## AgAl3As2Te2 (P-4m2)
r²SCAN+rVV10 results
density: 4.69 g/cm³
energy above competing phases: 33 meV/atom
cohesive energy: 3.66 eV/atom

## La2Zn3Ga5 (Ibam)
RPBE results
adsorption energy of H by RPBE: -0.079 eV
adsorption energy of CO by RPBE: -0.45 eV
adsorption energy of H less that of CO by RPBE: 0.37 eV

## Sr2H2Te (I4/mmm, no. 139)
an estimate of Ce³⁺'s light (r²SCAN+U ΔSCF and a learned potential's force constants) results
estimated Stokes shift of Ce³⁺: 0.17 eV
estimated width of each of Ce³⁺'s two emission bands at 300 K: 190 meV

## GaZn3La (I4mm, no. 107)
DFT-r2SCAN results
shear modulus: 49 GPa
Young's modulus: 122 GPa